Computed values

crystal; space group; case; method; remark; result; expt.
Co2NiIr2Al5; P-1; -; DFT-r2SCAN; -; formation energy -0.75 eV/atom; -
AlGaSSe2; P43; -; DFT-r2SCAN; -; formation energy -0.88 eV/atom; -
C22H18N4O6S2; P2_1/c, No. 14; +0.5% strain applied along the [100] axis; r2SCAN+D3(BJ)-ATM; -; volume 9.9 Å³/atom; unstrained C22H18N4O6S2 (P21/c): volume 9.99 Å³/atom (123 K, diffraction)
Ca2Ni2O5; P4/mmm, No. 123; ε_biax = +2.4% in the (110) plane; AM05; -; density of states within about 0.2 eV of the Fermi level 0.675 states/eV per atom; -
LiZnBN2; I-4m2, No. 119; -; RPA@r2SCAN; -; formation energy -0.68 eV/atom; -
HfNb2TiO8; P2/m; -; vdW-DF2; -; "reflectance at 589 nm 9.050 %; refractive index at 589 nm 1.860; extinction coefficient at 589 nm 0.028; refractive index at 193 nm 2.112; extinction coefficient at 193 nm 0.856"; -
NbMo; Cmmm, No. 65; -; PBEsol+SOC; -; calculated band gap 0.00 eV; -
RhAsS; Pmn2_1, No. 31; -; DFT-r2SCAN; -; volume 16.8 Å³/atom; -
Ag8Zr; I4/mmm, No. 139; -; vdW-DF3-opt1; -; density of states within about 0.2 eV of the Fermi level 0.650 states/eV per atom; -
Mn2InAl; P4/mmm, No. 123; -; PBEsol+SOC; -; "density of states within about 0.2 eV of the Fermi level 0.448 states/eV per atom; largest orbital moment on one atom, in size 0.022 μB"; -
Mn2Rh3Ge; P63/mmc; -; HSE12s; not the ground state; net magnetic moment 1.55 μB/atom; -
LaCuGe; P-6m2, No. 187; ε_biax = -0.75% in the (0001) plane; SCAN; -; volume 21.4 Å³/atom; -